DFT results

Calculations on CuPVO4 in No. 14 with PBE+U yield a net magnetization of 0.0 μB per atom. With SevenNet-l3i5 (machine-learned potential), we obtain for Ni6GaSi (nickel gallium silicide) in No. 123 (+2% [110] uniaxial strain, lateral dimensions fixed) a strain energy per atom of 4.028 meV atom⁻¹ and a tension-positive uniaxial stress of 5.634 GPa. Calculations on GeSn5N8 in No. 6 with SevenNet-0 (machine-learned potential) yield a G_H of 35.08 GPa, a VRH Young's modulus of 94.26 GPa, a Poisson's ratio (Hill) of 0.344, a Vickers hardness (empirical model) of 5.297 GPa, an isotropic aggregate V_P of 5.144 km/s and a shear sound speed (polycrystalline) of 2.511 km/s. Calculations on intermetallic Ta3Ag3Sn2 in No. 99 with LDA yield a density ρ of 12.98 g/cm³, a mean distance to the closest neighbouring atom of 2.864 Å, an a of 4.050 Å, a unit-cell parameter c of 8.608 Å and a mean distance between the tantalum site and the 12 closest atoms of 2.930 Å. With mBJ, we obtain for Pb2HfTiO6 (lead hafnium titanium oxide) in No. 225 a directionally averaged hole effective mass (harmonic mean) of 0.552 m_e. With PBE, we obtain for a two-dimensional structure of WS2 (tungsten sulfide) (biaxially strained in plane by +0.5%) a strain energy per atom of 0.848 meV atom⁻¹ and an average in-plane stress (tensile positive) of 0.862 N/m. Calculations on NaCl-type YP with r2SCAN yield a V/N of 23 A^3/atom. In the lab, it shows a volume of 22.69 Å³/atom (diffraction). With PET-OMAD-S (machine-learned potential), we obtain for Hg2SSe in No. 115 (remark: without LO-TO splitting) a highest Γ-point phonon frequency of 226 1/cm. Calculations on intermetallic NiPd in No. 164 (-1.5% strain applied along the [11-20] axis) with PBE yield a net magnetization of 0.5 μB per atom. Calculations on Sr2PbHfO6 (strontium lead hafnium oxide) in No. 225 with MACE-MPA-0 (machine-learned potential) yield a V/N of 15 A^3/atom. With PBE+rVV10L, we obtain for MnSe2 (manganese selenide) in No. 227 (keeping the MnS2 lattice) an average DOS within approximately ±0.4 eV of the Fermi level of 0.502 states/eV per atom, a spin polarization near E_F of -9.11 % and a max. atomic spin moment m_s of 2.681 Bohr magnetons. In the lab, unstrained MnSe2 (pyrite, Pa-3) shows an ordered moment of 5 μB (for Mn). Calculations on Al2PAs in R3m with GFN1-xTB (tight binding) yield a G_H of 32.63 GPa, a VRH Young's modulus of 84.45 GPa, a stiffness matrix element C11 of 120.0 GPa, a stiffness matrix element C12 of 46.64 GPa, a stiffness matrix element C13 of 38.24 GPa and a stiffness matrix element C33 of 128.7 GPa.